Compound, Symmetry, Method, Remark, Result, measured
FrLiPbO₃, "P2₁/m, monoclinic", r2SCAN, -, energy of formation -1.42 eV per atom, -
Ca₃GeCl₈, "R3̄m, rhombohedral", r2SCAN+rVV10, -, theoretical band gap 3.95 eV, -
K₂Sn₂S₅, "C2/c, monoclinic", r2SCAN+rVV10, -, hydrostatic bulk modulus 29.6 GPa, -
TbPtSn, "P6̄2m, hexagonal", r2SCAN, -, states at the Fermi level 0.29 per eV per atom, -
RbY(TeO₃)₂, "Pnma, orthorhombic", r2SCAN, -, "electrons per atom (filled shells, Rb 4p) 6.0; band centre from the valence band top (filled shells, Rb 4p) -8.82 eV; electrons per atom (filled shells, Y 4d) 1.2; band centre from the valence band top (filled shells, Y 4d) -2.98 eV; electrons per atom (filled shells, Te 5s) 1.2; band centre from the valence band top (filled shells, Te 5s) -8.05 eV", -
gamma-iron oxyhydroxide, "Cmcm, orthorhombic", r2SCAN+U, -, "electrons per atom (filled shells, Fe 3d) 5.6; band centre from the valence band top (filled shells, Fe 3d) -5.66 eV; electrons per atom (filled shells, O 2p) 5.1; band centre from the valence band top (filled shells, O 2p) -3.15 eV; electrons per atom (filled shells, H 1s) 0.4; band centre from the valence band top (filled shells, H 1s) -6.88 eV", -
MnRh₆Ga₅, "Cmmm, orthorhombic", r2SCAN, "metallic, and in good metals electrons carry most of the heat", bulk over shear modulus 2.28; longitudinal sound speed 5.63 km/s; transverse sound speed 2.96 km/s; mean sound speed 3.31 km/s; Debye temperature 413 K; minimum lattice thermal conductivity 1.1 W/(m K), -
Rb3KCu2Sb2, Pm, r2SCAN+rVV10, -, mean Bader basin volume (Rb) 30.9 Å³; mean Bader basin volume (K) 24.7 Å³; mean Bader basin volume (Cu) 27.3 Å³; mean Bader basin volume (Sb) 51.1 Å³, -
MgPt₇As₂, "I4/mmm, tetragonal", r2SCAN, -, reflectance (450 nm) 59 %; reflectance (550 nm) 61 %; reflectance (633 nm) 61 %; reflectance (650 nm) 61 %, -
Sc₃Ni₂CuZn₃, "P6̄2m, hexagonal", r2SCAN, -, wavelength (dip in reflectance) 700 nm; reflectance (dip in reflectance) 52 %, -
NaAg₃O₂, "Ibam, orthorhombic", r2SCAN + spin-orbit coupling, -, r2SCAN gap with the coupling 0.91 eV, -
C10H9IO2S, P-1, r2SCAN+rVV10, -, volume 11.1 Å³ per atom, "volume 11.92 Å³/atom (298 K, diffraction)"
Sr₆BiSb₂P, "P2₁/c, monoclinic", r2SCAN + spin-orbit coupling, -, valence spin splitting 0.00 meV; valence spin splitting coefficient α 0.00 eV Å; conduction spin splitting 0.00 meV; conduction spin splitting coefficient α 0.00 eV Å, -
BaAgAsSe₃, "C2/m, monoclinic", r2SCAN+rVV10, -, "electrons per atom (filled shells, Ag 4d) 9.8; band centre from the valence band top (filled shells, Ag 4d) -3.57 eV; electrons per atom (filled shells, Ba 5p) 6.0; band centre from the valence band top (filled shells, Ba 5p) -13.25 eV; electrons per atom (filled shells, As 4s) 1.8; band centre from the valence band top (filled shells, As 4s) -11.00 eV", -
Th₄Si₂AsSe, "I4/mmm, tetragonal", r2SCAN+rVV10, -, states at the Fermi level per eV per atom of its element (Th 6d) 0.57; states at the Fermi level per eV per atom of its element (Th 5f) 0.35; states at the Fermi level per eV per atom of its element (Si 3p) 0.25; states at the Fermi level per eV per atom of its element (As 4s) 0.003; states at the Fermi level per eV per atom of its element (As 4p) 0.090; states at the Fermi level per eV per atom of its element (Se 4p) 0.043, -
CaMgZn10, Pmmm, r2SCAN, -, nearest neighbours (Zn–Zn) 2.53 Å; nearest neighbours (Mg–Zn) 2.89 Å; nearest neighbours (Ca–Zn) 3.07 Å, -